Simulation summary

With GGA-PBEsol, we obtain for anatase TiO2 (+0.8% biaxial strain in the (001) plane) (remark: without LO-TO splitting) a maximum zone-center phonon frequency (no LO-TO splitting) of 602 cm-1. In the lab, unstrained TiO2 (anatase, I41/amd) shows a highest zone-centre phonon of 639 cm⁻¹ (powder, Raman). Calculations on Ag2CdSnBr6 (R3, #146) with r²SCAN yield a static dielectric constant ε_0 of 18. With r²SCAN, we obtain for Mo2SnC (P-6m2, #187) (on the lattice of Mo2GaC) an ab-plane ρ × λ of 6.332 10⁻¹⁶ Ω m² and a c-axis resistivity scaling figure of merit (ρ_0λ) of 10.26 10⁻¹⁶ Ω m². Calculations on Ga3AlN3Sb (Cm, #8) with HSE12s+SOC yield a cell volume per atom of 14 Å³/atom. With HSE, we obtain for Cd4Zn2Se5Te (P3m1, #156) (at 0.5 GPa) a theoretical E_g (direct) of 0.780 eV. With HSE, we obtain for Mg2Sn2GeO8 (C2, #5) a theoretical E_g (direct) of 4.577 eV. Calculations on HgPb2I2Cl2 (Cm) with GGA-PBEsol yield a cell volume per atom of 37 Å³/atom. Calculations on Zr3Ag2PdAl3 (P-62m, #189) (on the lattice of Zr3Rh2PdAl3) with BLYP yield an average DOS within approximately ±0.2 eV of the Fermi level of 0.509 states/eV per atom. Calculations on HfNiCu (I4mm, #107) with MACE-MPA-0 (machine-learned potential) yield a lowest zone-center optical phonon frequency (negative if imaginary) of 149.1 cm-1. Calculations on B4N3P (Pm, #6) with TASK yield a theoretical E_g (direct) of 2.000 eV. With PET-MAD-S 1.6 (machine-learned potential), we obtain for Ti2TaMoNb2C6 (C2, #5) (-1.5% biaxial strain in the (001) plane) (remark: without LO-TO splitting) a maximum zone-center phonon frequency (no LO-TO splitting) of 692 cm-1. With HSE, we obtain for NbZn2Al (P4/mmm, #123) an elastic-constant Debye temperature T_D of 486.8 K.